First-principles data

formula	space group	system	measured	theory	remark	result
Ba1 N2 Ti1	I4̄2d	at 20 GPa	-	HSE06	-	computed smallest direct gap 2.885 eV
beta-NaFeO2-type magnesium silicon nitride	-	-2.4% uniaxial strain along [100]	MgSiN2 (Pna21): smallest direct gap = 6.35 eV (film, optical transmittance)	r2SCAN+D3(BJ)	-	computed smallest direct gap 5.286 eV
Si1 Sn1	P6₃mc	-0.5% biaxial strain in the (0001) plane	-	r2SCAN	-	computed smallest direct gap 0.710 eV
ZnHg2S3	Cc	-	-	HSE06	-	computed smallest direct gap 1.166 eV; hole mass (harmonic mean over directions) 0.286 m_e
Al3 As6 Ga2 In1	P3m1	-	-	HISS+SOC	-	computed smallest direct gap 1.449 eV
Cd1 S3 Te1 Zn3	P3m1	-	-	r2SCAN+rVV10	-	computed smallest direct gap 0.638 eV
rutile MgF2	P42/mnm	started as rutile	band gap = 12.2 eV	r2SCANh	-	computed smallest direct gap 9.191 eV
As3 Ga3 In1 Sb1	P3m1	-	-	PBE0	-	computed smallest direct gap 0.794 eV
Al2 As3 Ga1	Cmc2₁	on the lattice of GaAl2P3	-	HSE06	-	computed smallest direct gap 2.305 eV
Ba1 O6 Pt2 Sr1	Amm2	on the lattice of BaCaPt2O6	-	LDA	-	computed smallest direct gap 0.740 eV
gallium(III) nitride	R3m	+1.6% biaxial strain in the (0001) plane, other dimensions held	unstrained GaN (hexagonal, P63mc): band gap = 3.4 eV	TASK	-	computed smallest direct gap 2.609 eV
Br4 Cl2 Hf1 K2	C2/m	-	-	PBEsol	-	computed smallest direct gap 3.178 eV
orthorhombic perovskite barium titanium oxide	-	+0.75% shear strain between [001] and [010]	unstrained BaTiO3 (tetragonal, P4mm): smallest direct gap = 3.05 eV (single crystal, 298 K, from k^2 extrapolation, optical absorption edge)	PBEsol	-	computed smallest direct gap 2.449 eV
Mg2 Mo1 O8 Sc2 W1	C2/m	+1.5% uniaxial strain along [010]	-	HSE06	not the ground state	computed smallest direct gap 1.894 eV; uniaxial stress, positive in tension 3.283 GPa
Au1 Cl1 Li2	Fm3̄m	-	-	rSCAN	-	computed smallest direct gap 1.217 eV
Ag2 B1 O4 Sc1	I4̄	-	-	DD-RSH-CAM	-	computed smallest direct gap 4.179 eV
chalcopyrite magnesium germanium phosphide	-	+2.4% uniaxial strain along [001], other dimensions held	unstrained MgGeP2 (sphalerite, F-43m): band gap = 2.0 eV	TASK	-	computed smallest direct gap 2.533 eV
SrAl2Te4	I422	on the lattice of CaAl2Te4	-	HSE06	-	computed smallest direct gap 2.300 eV
magnesium orthogermanate	Imma	+2% uniaxial strain along [001], other dimensions held	Mg2GeO4 (spinel, Fd-3m): optical gap = 5.1 eV (film, spectroscopic ellipsometry)	HSE06	-	computed smallest direct gap 4.891 eV; energy relative to the unstrained cell 2.895 meV/atom; uniaxial stress, positive in tension 4.406 GPa
Hg2 Mg1 Te5 Zn2	Imm2	-	-	r2SCAN50	-	computed smallest direct gap 3.571 eV
tetragonal rutile stannic oxide	-	-1.2% uniaxial strain along [100]	unstrained SnO2 (tetragonal, P42/mnm): band gap = 3.6 eV	r2SCAN	-	computed smallest direct gap 1.797 eV
Cs3 F2 H1	P3̄m1	-	-	HSE06	-	computed smallest direct gap 4.588 eV
Ca2MgS3	Cc	-	-	HSEsol	-	computed smallest direct gap 4.432 eV
La3YAs4	Cmmm	on the lattice of La3YSb4	-	r2SCAN	-	computed smallest direct gap 0.316 eV
LT-TiPtGe	-	+1.6% biaxial strain in the (001) plane	-	GW (G0W0 from PBE)	-	computed smallest direct gap 1.973 eV
Ge1 Ir1 Ta1	F4̄3m	-	-	LDA	-	computed smallest direct gap 1.556 eV
S1 Se2 Sr3	P3̄m1	+1% uniaxial strain along [1-100]	-	LMBJ	-	computed smallest direct gap 3.684 eV
scandium(III) selenide	Pnma	+3% biaxial strain in the (001) plane	unstrained Sc2Se3 (Fddd): band gap = 2.13 eV	r2SCAN	-	computed smallest direct gap 0.519 eV
Ba1 Li2 Sb2 Sr1	P3̄m1	on the lattice of Li2BaCaSb2	-	HSEsol+SOC	-	computed smallest direct gap 1.051 eV
B1 Ga3 P3 Sb1	Amm2	on the lattice of Al3BP3Sb	-	HSE06	-	computed smallest direct gap 1.504 eV
scheelite strontium tungstate	I4₁/a	-1.5% uniaxial strain along [110]	-	HISS	-	computed smallest direct gap 6.839 eV
Ag2 Cd1 Se4 Si1	I4̄2m	-	-	r2SCAN	-	computed smallest direct gap 0.864 eV